With vdW-DF2, we obtain for Nb2MoAl7Co (Cm) a mean atomic volume of 16 A^3/atom. Calculations on B19 TiAu (P = 7.5 GPa) with EAM (force field) yield a mean atomic volume of 17 A^3/atom. In experiments on TiAu (Pm-3m) at ambient pressure, the volume is 17.23 Å³/atom (diffraction). With PBEsol, we obtain for the manganese cobalt lead silicide Mn4Co8Pb3Si (R-3m, rhombohedral) a mean atomic volume of 13 A^3/atom. Calculations on the vanadium zirconium carbide V4ZrC4 (I4/m, tetragonal) with r²SCAN yield a mean atomic volume of 11 A^3/atom. Calculations on Li3N (P6/mmm) with WC yield a mean atomic volume of 11 A^3/atom. Measurements on it find a volume of 11.36 Å³/atom (diffraction). With MACE-MPA-0 (machine-learned potential), we obtain for the Ni-Rh-Co compound NiRh3Co4 (P4mm, tetragonal) (uniaxial [110] strain of -1.5%) a mean atomic volume of 12 A^3/atom. With LDA, we obtain for the iridium antimonide IrSb (P63mc, hexagonal) a mean atomic volume of 24 A^3/atom. With HSE06, we obtain for Li4RhO4 (I4/m) a mean atomic volume of 10 A^3/atom.